Computed values

TPSS gives HfNbCN (R3m) (+3% uniaxial strain along [1-100]) a density of states N(E) averaged over approximately E_F ± 0.2 eV of 0.341 states/eV per atom and a Fermi velocity averaged over the Fermi surface of 6.537 10⁵ m/s.

GGA-PBE predicts that Ga4SrBaTe8 (C2) (uniaxially strained by +1.5% along [001], zero transverse strain) has a theoretical direct band gap of 0.618 eV.

PET-OMAD-S (machine-learned potential) predicts that Nb2VN3 (P-62m) has an atomic volume of 10 Å3/atom.

HSE06@PBE predicts that Ag2ZrWO6 (R-3) has a theoretical direct band gap of 3.352 eV.

WC gives TiZrPb2O6 (P4/mmm) (P4/mmm before relaxation) (remark: doubtful: it includes the strain energy of another functional's geometry) an E_form of -2.4 eV/atom.

TPSS gives beta-MoSi2 (+3.6% equibiaxial strain in (0001), other strain components zero) (remark: doubtful: the gap is so narrow that the bands may be crossed or inverted) a theoretical band gap E_g of 0.1 eV.

GGA-PBE predicts that PtIrTi2Si4 (Pm) has a minimum first-shell distance around Ti of 2.384 Å and a longest Ti–X distance (X = first-shell neighbor) of 2.804 Å.

PET-OMat-S (machine-learned potential) gives TaV4N5 (P-6m2) a Voigt–Reuss–Hill shear modulus of 243.1 GPa, a Hill-averaged Young's modulus of 590.9 GPa, a c11 of 667.5 GPa, a c12 of 165.0 GPa, a c13 of 157.6 GPa and a c33 of 832.6 GPa.

HSE06@PBE gives SnHfS4 (P3m1) (+1.5% [1-100]/[11-20] shear strain) a theoretical direct band gap of 2.663 eV.

GGA-PBE gives fcc Ru a density of states N(E) averaged over approximately E_F ± 0.2 eV of 1.124 states/eV per atom, a Fermi velocity averaged over the Fermi surface of 6.607 10⁵ m/s, a Voigt–Reuss–Hill shear modulus of 186.4 GPa, a Hill-averaged Young's modulus of 466.3 GPa, a c11 of 473.5 GPa and a c12 of 231.6 GPa. As measured, Ru (hcp, P63/mmc) has a shear modulus of 173 GPa and a Young's modulus of 432 GPa.

GGA-PBE gives GeSe2O6 (P21/c) a density of 4.316 g/cc, an average nearest-neighbor distance ⟨d_NN⟩ of 1.751 Å, an a-axis length of 4.744 Å, a cell parameter along the b axis of 8.250 Å, a length of lattice vector c of 7.051 Å and an angle between the a and c axes of the conventional cell of 114.4 degrees. Experiment gives it a density of 4.336 g/cm³ (α, monoclinic, single crystal, X-ray density from lattice parameters).

MACE-MPA-0 (machine-learned potential) gives Pb2OS (R-3m) a c44 of 19.92 GPa, a Poisson's ratio from the Hill-averaged bulk and shear moduli of 0.437, an aggregate compressional wave velocity V_P of 3.092 km/s, a S-wave velocity of the polycrystalline material of 1.037 km/s and a θ_D from the mean sound velocity of 124.9 K.

MACE-MPA-0 (machine-learned potential) predicts that In2CO (P4/mmm) (-2% biaxial strain in the (001) plane) has an atomic volume of 13 Å3/atom.

PET-MAD-S 1.6 (machine-learned potential) predicts that TaP (I41md) has a Voigt–Reuss–Hill shear modulus of 97.94 GPa, a Hill-averaged Young's modulus of 246.4 GPa, a c11 of 298.8 GPa, a c12 of 130.2 GPa, a c13 of 110.3 GPa and a c33 of 239.7 GPa.

MACE-MPA-0 (machine-learned potential) predicts that Gd2O3 (P-3m1) (on the lattice of Y2O3) has a min. optical phonon freq. at Γ (imag. as negative) of 99.45 cm⁻¹.

PET-OMAD-S (machine-learned potential) gives In (Pmmn) (at a pressure of 1 GPa) an atomic volume of 25 Å3/atom. Experimentally, In (I4/mmm) at ambient pressure has a volume of 26.14 Å³/atom (diffraction).

MACE-MPA-0 (machine-learned potential) gives GaRbH4 (I-4m2) (+4.5% [001]/[110] shear strain) a ΔE vs. the undeformed cell of -1.790 meV per atom and a shearing stress (τ) of -0.474 GPa.

GGA-PBE gives shandite-type Pb2Rh3S2 a density of states N(E) averaged over approximately E_F ± 0.2 eV of 0.540 states/eV per atom.

GGA-PBEsol predicts that TaNb4N5 (Amm2) (+1.5% biaxial strain in the (001) plane) has a density of states N(E) averaged over approximately E_F ± 0.2 eV of 0.090 states/eV per atom, a ΔE vs. the undeformed cell of 10.88 meV per atom and an average in-plane stress (tensile positive) of 10.92 GPa.

HSE06+D3(BJ)-ATM gives 3C-GeC (+1.2% [111] uniaxial strain) (remark: doubtful: it includes the strain energy of another functional's geometry) a ΔE vs. the undeformed cell of 9.052 meV per atom.

GW (G₀W₀@PBE) gives AlGaN2 (P3m1) a theoretical band gap E_g of 4.1 eV.

GGA-PBEsol predicts that ZrMgO3 (R-3) (at a pressure of 3 GPa) has an a-axis length of 5.300 Å, a length of lattice vector c of 13.94 Å, a density of 4.803 g/cc, an average nearest-neighbor distance ⟨d_NN⟩ of 2.029 Å and an average Zr-site bond length (6 nearest neighbors) of 2.104 Å.

GW (G₀W₀@PBE) gives ZnCdMg2O4 (Pm) (+2% biaxial strain parallel to (001)) a theoretical band gap E_g of 2.4 eV.

vdW-DF-C09 predicts that GaBP2 (P3m1) has a min. optical phonon freq. at Γ (imag. as negative) of 111.1 cm⁻¹.